First-principles data

Ga2InTi3 (P4/mmm, no. 123) by r²SCAN => plasma frequency 4.23 eV, rms band velocity at the Fermi level 4.37 ×10⁵ m/s, interconnect figure of merit ρλ 12.5 ×10⁻¹⁶ Ω m², min. plasma freq. 2.44 eV, ħω_p (max) 4.89 eV, figure of merit ρλ along the optimal transport axis 9.25 ×10⁻¹⁶ Ω m²
AgPd2La (Pmmn, no. 59) by r²SCAN => plasma frequency 4.04 eV, rms band velocity at the Fermi level 5.56 ×10⁵ m/s, interconnect figure of merit ρλ 17.7 ×10⁻¹⁶ Ω m², min. plasma freq. 2.91 eV, ħω_p (max) 4.69 eV, figure of merit ρλ along the optimal transport axis 13.8 ×10⁻¹⁶ Ω m²
RuNiNb6 (Pm-3, no. 200) by r²SCAN => plasma frequency 3.25 eV, rms band velocity at the Fermi level 2.80 ×10⁵ m/s, interconnect figure of merit ρλ 14.6 ×10⁻¹⁶ Ω m², spin polarization of the current -10 %
Ca2La3Rh2 (C2/m) by r²SCAN => plasma frequency 2.34 eV, rms band velocity at the Fermi level 3.23 ×10⁵ m/s, interconnect figure of merit ρλ 30.9 ×10⁻¹⁶ Ω m², min. plasma freq. 1.68 eV, ħω_p (max) 2.97 eV, figure of merit ρλ along the optimal transport axis 20.5 ×10⁻¹⁶ Ω m²
TiNb2Ga (P4/mmm) by r²SCAN => plasma frequency 4.72 eV, rms band velocity at the Fermi level 3.86 ×10⁵ m/s, interconnect figure of merit ρλ 9.32 ×10⁻¹⁶ Ω m², min. plasma freq. 3.62 eV, ħω_p (max) 5.18 eV, figure of merit ρλ along the optimal transport axis 8.04 ×10⁻¹⁶ Ω m²
Ag3RhSc4 (P4/mmm, no. 123) by r²SCAN => plasma frequency 5.25 eV, rms band velocity at the Fermi level 5.30 ×10⁵ m/s, interconnect figure of merit ρλ 10.0 ×10⁻¹⁶ Ω m², min. plasma freq. 5.18 eV, ħω_p (max) 5.28 eV, figure of merit ρλ along the optimal transport axis 9.74 ×10⁻¹⁶ Ω m²
Sr3Ca4Au4 (Immm) by r²SCAN => plasma frequency 3.11 eV, rms band velocity at the Fermi level 3.96 ×10⁵ m/s, interconnect figure of merit ρλ 22.7 ×10⁻¹⁶ Ω m², min. plasma freq. 2.98 eV, ħω_p (max) 3.24 eV, figure of merit ρλ along the optimal transport axis 21.3 ×10⁻¹⁶ Ω m²
W2VSi6 (C222, no. 21) by r²SCAN => plasma frequency 2.78 eV, rms band velocity at the Fermi level 4.03 ×10⁵ m/s, interconnect figure of merit ρλ 26.7 ×10⁻¹⁶ Ω m², min. plasma freq. 1.93 eV, ħω_p (max) 3.95 eV, figure of merit ρλ along the optimal transport axis 13.2 ×10⁻¹⁶ Ω m²
Al (P-62m, no. 189) by r²SCAN => plasma frequency 9.90 eV, rms band velocity at the Fermi level 12.1 ×10⁵ m/s, interconnect figure of merit ρλ 6.51 ×10⁻¹⁶ Ω m², min. plasma freq. 9.43 eV, ħω_p (max) 10.12 eV, figure of merit ρλ along the optimal transport axis 6.37 ×10⁻¹⁶ Ω m²; vs measured: Al (Fm-3m): plasma energy = 14.8 eV, product of resistivity and mean free path = 7.6 10⁻¹⁶ Ω m² (single crystal, by Fuchs' model, residual resistivity against thickness)
Zn2Rh4FeSi (P4/mmm, no. 123) by r²SCAN => plasma frequency 4.22 eV, rms band velocity at the Fermi level 7.49 ×10⁵ m/s, interconnect figure of merit ρλ 22.1 ×10⁻¹⁶ Ω m², min. plasma freq. 3.99 eV, ħω_p (max) 4.34 eV, figure of merit ρλ along the optimal transport axis 20.4 ×10⁻¹⁶ Ω m²
Sn4PtCo (P4/mmm, no. 123) by r²SCAN => plasma frequency 4.76 eV, rms band velocity at the Fermi level 8.08 ×10⁵ m/s, interconnect figure of merit ρλ 18.7 ×10⁻¹⁶ Ω m², min. plasma freq. 4.16 eV, ħω_p (max) 5.04 eV, figure of merit ρλ along the optimal transport axis 17.0 ×10⁻¹⁶ Ω m²
Hf3TiN2 (Amm2) by r²SCAN => plasma frequency 3.87 eV, rms band velocity at the Fermi level 4.45 ×10⁵ m/s, interconnect figure of merit ρλ 15.1 ×10⁻¹⁶ Ω m², min. plasma freq. 2.85 eV, ħω_p (max) 5.26 eV, figure of merit ρλ along the optimal transport axis 8.15 ×10⁻¹⁶ Ω m²
GaCu2CaSi (Imm2, no. 44) by r²SCAN => plasma frequency 5.58 eV, rms band velocity at the Fermi level 7.60 ×10⁵ m/s, interconnect figure of merit ρλ 12.6 ×10⁻¹⁶ Ω m², min. plasma freq. 4.86 eV, ħω_p (max) 6.36 eV, figure of merit ρλ along the optimal transport axis 10.9 ×10⁻¹⁶ Ω m²
Ag6AsF12 (R-3, no. 148) by r²SCAN => plasma frequency 0.43 eV, rms band velocity at the Fermi level 0.59 ×10⁵ m/s, interconnect figure of merit ρλ 164 ×10⁻¹⁶ Ω m², min. plasma freq. 0.29 eV, ħω_p (max) 0.49 eV, figure of merit ρλ along the optimal transport axis 130 ×10⁻¹⁶ Ω m²
Rh2Ni3Y (Cmmm, no. 65) by r²SCAN => plasma frequency 4.48 eV, rms band velocity at the Fermi level 3.39 ×10⁵ m/s, interconnect figure of merit ρλ 9.28 ×10⁻¹⁶ Ω m², min. plasma freq. 4.15 eV, ħω_p (max) 4.66 eV, figure of merit ρλ along the optimal transport axis 7.95 ×10⁻¹⁶ Ω m²
HfSc5As6 (C2/m, no. 12) by r²SCAN => plasma frequency 3.54 eV, rms band velocity at the Fermi level 7.27 ×10⁵ m/s, interconnect figure of merit ρλ 28.8 ×10⁻¹⁶ Ω m², min. plasma freq. 3.47 eV, ħω_p (max) 3.66 eV, figure of merit ρλ along the optimal transport axis 27.1 ×10⁻¹⁶ Ω m²